monoclinic Co2NiSi6 [C2/m]
functional: GGA-PBE
lattice parameter a: 5.379 Å
lattice parameter b: 5.371 Å
c: 8.495 Å

monoclinic ScInAlBP4 [Cm]
functional: GGA-PBEsol
calculated density: 3.693 g/cm^3
mean NN distance: 2.209 Å
lattice parameter a: 13.15 Å
lattice parameter b: 3.618 Å
c: 6.285 Å
β angle of the conventional unit cell: 104.8 °

monoclinic AlInN2 [Cm]
functional: LAK
remark: doubtful: it includes the strain energy of another functional's geometry
mixing enthalpy with respect to P63mc InN and P63mc AlN: 39.24 meV per atom

orthorhombic Co2BrCl5 [Amm2]
functional: DFT-LDA
remark: doubtful: it includes the strain energy of another functional's geometry
ΔH_f: -0.80 eV atom⁻¹

monoclinic Pb2Si3Ge5 [C2]
functional: r²SCAN
ΔH_f: 0.14 eV atom⁻¹

hexagonal MoSe2 [P63/mmc], Fe on the Mo site (FeMo), under -3% of biaxial strain in the (0001) plane, 1 in 8
functional: vdW-DF-C09
maximum local spin moment: 1.803 Bohr magnetons

monoclinic Ni2GeSi(001) [P21/m], 17.0 Å film
functional: GGA-PBEsol
mean NN distance: 2.288 Å
z_max − z_min of the slab's atomic positions: 15.87 Å
minimum atomic pair distance r_min: 2.250 Å

cubic TiMg(110) [Pm-3m], 11.8 Å film
functional: GGA-PBE
workfunction: 3.46 eV

trigonal La2O2Se [P-3m1], Ti on the La site (TiLa), 1 in 12
functional: GGA-PBEsol
remark: doubtful
total magnetic moment per cell: 0.555 Bohr magnetons
maximum local spin moment: 0.220 Bohr magnetons

tetradymite (Bi2Te2S) [R-3m], 2D sheet, 2 layers
functional: HSEsol
theoretical direct band gap: 1.049 eV
measured: bulk Bi2Te2S (R-3m): band gap = 0.22 eV (polycrystal, from the Seebeck coefficient against temperature)

MoSSe, neutral Mo on the Se site (MoSe) in a sheet, 36-atom cell
functional: GGA-PBEsol
remark: doubtful
E_vac − E_VBM: 5.29 eV

B2NP [P3m1], (11-20) surface, 7.2 Å film
functional: GGA-PBE
E_vac − E_VBM: 4.92 eV

orthorhombic HfSnSi2O8 [Fmm2]
functional: r²SCAN
ΔH_f: -2.71 eV atom⁻¹

orthorhombic Sb2Se3 [Pnma], As on the Se site (AsSe) (3-fold site), 1 in 24
functional: PBE+D3(BJ)
substitution energy E_sub: 1.23 eV

rock salt NaI(110), 11.3 Å film
functional: GGA-PBE
CBM depth below vacuum: 2.50 eV
measured: NaI (Fm-3m): electron affinity = 1.5 eV

tetragonal Nb2VCN2(001) [I4/mmm], 13.4 Å film
functional: GGA-PBEsol
workfunction: 3.29 eV